Computed values

| crystal | space group | case | method | remark | result | expt. |
|---|---|---|---|---|---|---|
| Sc5Cu2 | C2/c | - | PBEsol | - | density of states within about 0.4 eV of the Fermi level 1.050 states/eV per atom | - |
| Li₄V₄Os₄Sn₃Pb | P4̄3m | - | r2SCAN | - | mean electron mass 0.74 electron masses | - |
| Sc3InAl2N6 | C2/m | neutral In-on-Sc antisite (site 2 of 2), 36-atom cell | PBEsol | - | calculated widest gap near the Fermi level 1.309 eV; calculated gap between filled and empty levels 1.309 eV | - |
| Cd2CuP2O8 | P-1 | (001) surface, 19.5 Å film | r²SCAN+D3(BJ)-ATM | - | surface energy 0.6 J/m² | - |
| PtS₂(001) slab | Fd3̄m | 12.5 Å film | r2SCAN | - | mean distance to the nearest neighbour 2.350 Å; distance between the film's outermost nuclei 9.802 Å; shortest distance between two atoms 2.273 Å | - |
| CoTi₂S₄(100) slab | C2/m | 16.4 Å film | PBEsol | - | net moment 0.1 μB per atom | - |
| NbSn₂(100) slab | I4/mcm | 10.3 Å film | HSE06 | - | calculated band gap 0.0 eV | bulk NbSn2 (Fddd): band gap = 0 eV (a metal, no gap) |
| CsKNiCl₅ | Imm2 | - | PBEsol | doubtful: the cell and its end members may not have kept one structure | energy of mixing from K2NiCl5 and Cs2NiCl5 in the I4mm structure 9.594 meV/atom | - |
| FeZn2 | Cmcm | (010) surface, 13.9 Å film | PBEsol | - | work function 4.3 eV | - |
| GaAlBAs₃(010) slab | Cm | 3.8 Å film | PBEsol | - | electron affinity 3.8 eV | - |
| CoNi₂Ga₆ | P3̄m1 | gold-for-nickel substitution (Au_Ni), 1 in 8 | PET-OMat-S (machine-learned potential) | - | substitution energy 0.2 eV | - |
| Au6GeBi2 | P-3m1 | (0001) surface, 12.3 Å film | LDA | - | work function 4.9 eV | - |